Simulation summary

UPSe (P4/nmm), +0.8% uniaxial strain along [001] by HSE06 → net moment 0.7 μB per atom [measured: unstrained UPSe (I4/mmm): saturation moment per atom = 0.3433 μB (5 K, spontaneous moment from easy-axis magnetisation)]
magnesium metagermanate (P2₁/m, #11) by MACE-MPA-0+D3(BJ) (machine-learned potential) → bulk modulus 63 GPa [measured: MgGeO3 (ilmenite, R-3): bulk modulus = 195 GPa (diamond-anvil powder XRD)]
Ga₄AlInN₆ (Cmmm, #65), -0.8% uniaxial strain along [001] by PBEsol (remark: doubtful: the gap is so narrow that the bands may be crossed or inverted) → calculated smallest direct gap 1.295 eV
Pt4NiCd (P4/mmm) by HSEsol (remark: doubtful) → net moment 0.3 μB per atom
BaRhPO6 (P-31c) by MACE-MPA-0 (machine-learned potential) (remark: without LO-TO splitting) → top optical phonon 684 cm⁻¹
SrCrSi₄O₁₀ (P4/ncc, #130) by PBEsol → elastic constant C44 22.65 GPa, largest spin moment on one atom 3.087 μB, Poisson's ratio (Hill average) 0.330, longitudinal speed of sound in a polycrystal 6.801 km/s, transverse speed of sound in a polycrystal 3.424 km/s, elastic Debye temperature 479.6 K
Zr₂HfS₂Se₄ (P3m1, #156), -1.5% biaxial strain in the (0001) plane by r2SCAN+rVV10 → onset of strong absorption (10 per μm) 1.556 eV, reflectance at 589 nm 43.38 %, refractive index at 589 nm 3.710, extinction coefficient at 589 nm 2.007, refractive index at 193 nm 1.970, extinction coefficient at 193 nm 2.157
Ga₇N₆Sb (R3m, #160) by SevenNet-0 (machine-learned potential) → bulk modulus 92 GPa
NaTlMnH₆ (F4̄3m, #216) by RPA@r2SCAN (remark: not the ground state; doubtful: it includes the strain energy of another functional's geometry) → energy of formation 0.1 eV per atom
TaW2Ti4Nb2 (C2/m) by PBEsol (remark: without LO-TO splitting) → top optical phonon 244 cm⁻¹
CdGeTeO6 (P312) by r²SCAN → energy of formation -1.5 eV per atom
HfPtIn5 (P4/mmm) by vdW-DF-C09 (remark: without LO-TO splitting) → top optical phonon 173 cm⁻¹
Ni₂SnSb (P6̄m2, #187) by r²SCAN → calculated band gap 0.0 eV
ScAlCl₆, sheet by SCAN (remark: doubtful) → hole mass (harmonic mean over directions) 1.000 m_e
HfZrGe₂O₈ (C2/m, #12) by HSE06 → calculated smallest direct gap 3.225 eV
Mo3Co3Pt2 (Pmm2) by EV93 → net moment 0.6 μB per atom
C₈H₁₀N₂O₆ (P1, #1), +2.4% uniaxial strain along [100] by M11 → calculated smallest direct gap 9.928 eV
UV2 (Fd-3m), +1.5% uniaxial strain along [001] by MACE-MPA-0 (machine-learned potential) → volume 16 Å³ per atom
Lu₂Sc₆SbAs₇ (Imm2, #44), +2% uniaxial strain along [010] by SG4 → calculated band gap 0.0 eV
Ti₃Nb₂Mo₂ (C2/m, #12) by PBEsol → bulk modulus 169 GPa
Zn₂SnSiSb₄ (I4̄, #82) by PET-OMAD-S (machine-learned potential) → energy of formation 0.0 eV per atom
C₁₀H₆O₆ (C2/c, #15), at 1.5 GPa by HSE06+D3 → volume 9 Å³ per atom [measured: C10H6O6 (C2/c) at ambient pressure: volume = 10.47 Å³/atom (296 K, diffraction)]
YIrAl₆ (P4/mmm, #123) by r²SCAN → volume 19 Å³ per atom
Zr2AuNiCu2In2 (P-4m2) by r²SCAN → lattice constant a 4.525 Å, lattice constant c 6.591 Å, density 9.779 g/cm³, mean distance to the nearest neighbour 2.772 Å